First-principles data

Sr2Zn7 in Cmcm, (001) surface by DFT-r2SCAN → E_surf 0.43 J/m²
Sn2ZnTm in P4/nmm, tetragonal by DFT-r2SCAN (remark: 4f moments left out) → magnetic moment per atom 0.00 Bohr magnetons per atom
ScLiRb2F6 in Fm-3m, cubic by DFT-HSE06 → computed smallest direct gap 9.39 eV
Al8Fe4Y in I4/mmm, tetragonal by DFT-r2SCAN → ρ 4.62 g/cm^3, decomposition energy ΔE_d (compound minus competing phases) -28 meV/atom, cohesion energy 4.34 eV atom⁻¹, electronic DOS g(E_F) 0.48 per eV per atom
ZnHg2Te2S in Cmc21, orthorhombic by r²SCAN+rVV10 → shear modulus μ 17 GPa, elastic modulus (E) 47 GPa
YCu4P3 in P4/nmm by DFT-r2SCAN → magnetic moment per atom 0.00 Bohr magnetons per atom
chalcopyrite GaCuS2 by DFT-HSE06 → computed smallest direct gap 2.15 eV [experiment: band gap = 2.5 eV (chalcopyrite, 298 K)]
perovskite KZnF3 in Pm-3m, temperature: 300 by DFT-HSE06 → highest principal lattice thermal conductivity at 300 K from the Peierls–Boltzmann equation with the HSE06 hybrid functional 2.96 W/(m·K), Tr(κ_L)/3 of the isotope-pure crystal at 300 K from the phonon Boltzmann equation with HSE06 2.97 W/(m·K), four-phonon scattering rate normalized to the total rate for heat-carrying phonons at 300 K (BTE at the HSE06 level) 26.1 %, MFP below which phonons contribute 50% of κ_lat at 300 K (HSE06, BTE) 2.9 nm, a-axis lattice thermal conductivity at 300 K (BTE, HSE06) 2.96 W/(m·K), b-axis lattice thermal conductivity at 300 K (HSE06, phonon BTE) 2.96 W/(m·K) [experiment: thermal conductivity = 5.5 W/(m K) (295 K)]
Ti4SiN3 in P63/mmc, hexagonal by phonons alone in r²SCAN, at 300 K → electronic mean free path ℓ at T = 300 K calculated with r²SCAN 3.4 nm
PrPt2 in Fd-3m by DFT-r2SCAN → cell volume per atom 19.7 Å^3/atom [experiment: volume = 19.09 Å³/atom (diffraction)]
orthorhombic Cu2BaSe2 by r²SCAN+rVV10 → maximum directional lattice thermal conductivity at 300 K from the Boltzmann transport equation with r2SCAN 1.02 W/(m·K)
GaCaP in Pnma, orthorhombic by DFT-HSE06 → cell volume per atom 21.9 Å^3/atom
Cd4SrO5 in I4/m, tetragonal by DFT-r2SCAN → maximum directional lattice thermal conductivity at 300 K from the Boltzmann transport equation with r2SCAN 4.94 W/(m·K)
PbGa2Te in I-42d, tetragonal by r²SCAN+rVV10 (remark: without scattering by electrons; metallic, and in good metals electrons carry most of the heat; the lattice part leaves out scattering by electrons, so may be too high) → lattice thermal conductivity κ_a at 300 K from r2SCAN BTE calculations 4.79 W/(m·K), phonon thermal conductivity along b at 300 K from r²SCAN Boltzmann transport calculations 4.79 W/(m·K), c-axis κ_lat at 300 K from first-principles Boltzmann transport (r²SCAN) 3.95 W/(m·K), lattice contribution to the thermal conductivity at 300 K (directional average, single isotope per element, r2SCAN + BTE) 4.54 W/(m·K), maximum directional lattice thermal conductivity at 300 K from the Boltzmann transport equation with r2SCAN 4.79 W/(m·K)
wülfingite (ZnO2H2) by Boltzmann equation in the hybrid HSE06 → ratio of coherences' conductivity κ_C to total lattice thermal conductivity at 300 K (Boltzmann equation, HSE06) 2.95 %, ratio of maximum to minimum directional lattice thermal conductivity at 300 K from the Boltzmann transport equation with HSE06 1.18, lattice thermal conductivity along the least conductive direction at 300 K (BTE, HSE06) 6.14 W/(m·K), mean ratio of phonon linewidth to phonon frequency at 300 K from the Boltzmann equation with HSE06 force constants 2.53 %, average lattice thermal conductivity at 300 K (HSE06) 6.51 W/(m·K)
Nd2BaS4 in Pnma, orthorhombic by an independent-particle absorption spectrum (r²SCAN, shifted to HSE06's gap) (remark: 4f levels left out) → computed absorption onset offset E_onset − E_g 0.63 eV, optical anisotropy Δn (589 nm) 0.026, optical constant n at 589 nm 2.54
CrScBr6 in P-31c, trigonal by r²SCAN+U+rVV10 (remark: without scattering by spins) → BTE-calculated LTC along the a axis at 300 K using r2SCAN+U 2.85 W/(m·K), b-axis κ_L at 300 K from the phonon BTE with r2SCAN+U 2.85 W/(m·K), phonon thermal conductivity in the c direction at 300 K from the BTE with r2SCAN+U force constants 0.63 W/(m·K), κ_l,avg (300 K, isotopically pure, BTE, r²SCAN+U) 2.12 W/(m·K), largest eigenvalue of the κ_lat tensor (r2SCAN+U+vdW, T = 300 K) 2.85 W/(m·K)
Be2ZnSe3 in Cc, monoclinic by DFT-r2SCAN → enthalpy of formation -0.90 eV atom⁻¹
GaSiTe in R-3m, rhombohedral by r²SCAN+rVV10 → shear modulus μ 25 GPa, elastic modulus (E) 60 GPa
Al2Ag2Te3Se in C2, monoclinic by DFT-HSE06 → highest Γ-point phonon frequency without LO–TO splitting (HSE06) 342 1/cm, HSE06 integrated intensity of the strongest infrared band 529 km/mol per formula unit, total IR intensity per unit volume (HSE06) 7.87 km/mol per Å³, fraction of the total IR intensity in the strongest line (HSE06) 29 %
MoAl5 in R-3c by DFT-r2SCAN → ρ 4.22 g/cm^3, decomposition energy ΔE_d (compound minus competing phases) 8 meV/atom, cohesion energy 4.19 eV atom⁻¹, electronic DOS g(E_F) 0.23 per eV per atom [experiment: MoAl5 (phase not stated): density = 3.981 g/cm³ (X-ray)]
ZnInAsTe in Pmn21, temperature: 300, mass of: In, mass: 65.4 by Boltzmann equation in the hybrid HSE06, with In's mass set to 65.4 → ⟨κ_l⟩ (300 K, BTE, HSE06, one element assigned a different mass) 10.68 W/(m·K), largest principal value of the HSE06 BTE lattice thermal conductivity tensor at 300 K after mass substitution on one element 11.89 W/(m·K), phonon thermal conductivity κ_ph in the lowest-κ direction at 300 K, from the Boltzmann equation with the HSE06 hybrid functional and a modified mass for one element 10.04 W/(m·K), κ_L,max/κ_L,min at 300 K (HSE06 phonon BTE, mass of one element altered) 1.18, directionally averaged lattice thermal conductivity of the isotopically pure crystal at 300 K from the Boltzmann transport equation using HSE06, with an altered atomic mass for one element 10.90 W/(m·K), HSE06-BTE average phonon linewidth normalized by frequency at 300 K with mass substitution on one element 1.04 %
GaNdSrO4 in I4mm, tetragonal by DFT-r2SCAN → ρ 6.68 g/cm^3, decomposition energy ΔE_d (compound minus competing phases) 4 meV/atom
Ga2Co3Ge(151) in Cmmm, orthorhombic by DFT-r2SCAN → E_surf 1.49 J/m²